crystal & space group & system & method & remark & theoretical smallest direct gap [eV] & lab value \\
\hline
rhombohedral InB$_{3}$P$_{2}$Sb$_{2}$ & #160 & - & optB86b-vdW & doubtful: the gap is so narrow that the bands may be crossed or inverted & 0.057 & - \\
monoclinic Zn$_{2}$Te$_{3}$O$_{8}$(001) slab & #15 & 5.8 Å thick & HSE06@PBE & - & 4.880 & - \\
monoclinic RbGeCl$_{3}$(100) slab & #11 & 5.5 Å thick & HSE06@PBE & - & 4.912 & bulk RbGeCl3 (P21/m): optical gap 3.9 eV (powder, UV-visible absorption edge) \\
ilmenite-type ZnGeO$_{3}$(11$\bar{2}$0) slab & - & 10.0 Å thick & HSE06@PBE & doubtful: the cells may differ in a second way, such as a distortion that only some of them made, so their differences needn't come from the stated change & 3.587 & - \\
orthorhombic Sn$_{2}$SSe & #38 & nanosheet, 2-layer-thick film & rev-vdW-DF2 & - & 0.769 & - \\
orthorhombic W$_{2}$MoSi$_{6}$ & #21 & - & HSE & - & 1.047 & - \\
AgInI4 & P2/m & - & HSE06@PBE & - & 1.704 & - \\
monoclinic HfO$_{2}$(010) slab & - & 10.3 Å thick & PBE0@PBE & - & 4.010 & bulk HfO2 (monoclinic, P21/c): smallest direct gap 5.61 eV (powder, 300 K, diffuse reflectance) \\
OsS2 & Pnnm & - & HSE & - & 1.264 & - \\
AlSb(110) slab & - & 8.7 Å thick & RPBE+D3 & - & 1.281 & bulk AlSb (F-43m): smallest direct gap 2.22 eV (300 K, optical) \\
monoclinic Sb$_{4}$Se$_{3}$Te$_{3}$(010) slab & #12 & 8.3 Å thick & r2SCAN+D3(BJ) & - & 0.922 & - \\
trigonal InGaPSb & #156 & - & HSE06+D3(BJ) & - & 0.667 & - \\
trigonal GaAlSb$_{2}$(11$\bar{2}$0) slab & #156 & 6.6 Å thick & PBE0@PBE & - & 2.139 & - \\
LiAlO2 & P41212 & - & revTPSS & - & 4.767 & - \\
Na2AgIn3S6 & C2/m & - & HSE06@PBE & - & 1.882 & - \\
tetragonal HgTeWO$_{6}$ & #113 & - & HSE06@PBE & - & 3.958 & - \\
In3Al2As5 & R3m & (11-20) surface, 8.4 Å film & GGA-PBEsol & - & 1.189 & - \\
rhombohedral InAlO$_{3}$ & #160 & - & HSE06@PBE & - & 4.142 & - \\
2H-SnS$_{2}$ & #164 & nanosheet, 4-layer-thick film & HSE & - & 2.517 & bulk SnS2 (CdI2 type (C6), P-3m1): smallest direct gap 2.88 eV (direct transition, optical absorption) \\
orthorhombic Bi$_{2}$Se$_{3}$(100) slab & #62 & 11.7 Å thick & HSE06@PBE & - & 1.609 & bulk Bi2Se3 (rhombohedral, R-3m): band gap 0.3 eV (single crystal) \\
chalcopyrite CuAlS$_{2}$(110) slab & - & 3.8 Å thick & GGA-PBEsol & - & 2.777 & bulk CuAlS2 (chalcopyrite, I-42d): band gap 3.5 eV \\
lonsdaleite (C) & #194 & (10$\bar{1}$1) surface, 4.8 Å layer with hydrogen surface passivation & optB88-vdW & doubtful & 4.443 & bulk C (diamond, Fd-3m): smallest direct gap 7.12 eV (single crystal, 133 K, reflectance) \\
monoclinic HfZrO$_{4}$(100) slab & #4 & 10.1 Å thick & GGA-PBEsol & - & 3.471 & - \\
monoclinic In$_{3}$AlP$_{4}$(010) slab & #8 & 10.3 Å thick & HSE06@PBE & - & 1.966 & In3AlP4 (alloy, P63mc): band gap 2.05 eV (nanostructure, 300 K, cathodoluminescence) \\
tetragonal Ga$_{2}$AlPAs$_{2}$(100) slab & #119 & 7.9 Å thick & HSE06@PBE & - & 2.272 & - \\
1T-SnSe$_{2}$ & - & - & HSEsol & - & 1.491 & smallest direct gap 1.62 eV (CdI2 type, single crystal, 300 K, forbidden direct transitions, optical absorption edge) \\
tetragonal Cs$_{2}$CdF$_{4}$(001) slab & #139 & 22.3 Å thick & HSE & - & 6.535 & - \\
rhombohedral GeSb$_{2}$Te$_{4}$ & #160 & nanosheet, thickness 1 layer & rVV10 & - & 0.559 & - \\
O3-NaCoO$_{2}$(11$\bar{2}$0) slab & #166 & 7.2 Å thick & r2SCAN+rVV10 & - & 0.461 & - \\
rock-salt PbSe(001) slab & #225 & 12.2 Å thick & HSE06@PBE & - & 1.247 & bulk PbSe (rocksalt, Fm-3m): smallest direct gap 0.29 eV (300 K, direct) \\
4H-Ge(0001) slab & - & 13.3 Å layer with hydrogen surface passivation & HSE & - & 0.785 & - \\
InGaAlAs3 & Imm2 & (010) surface, 8.2 Å film & HSE06@PBE & - & 1.862 & - \\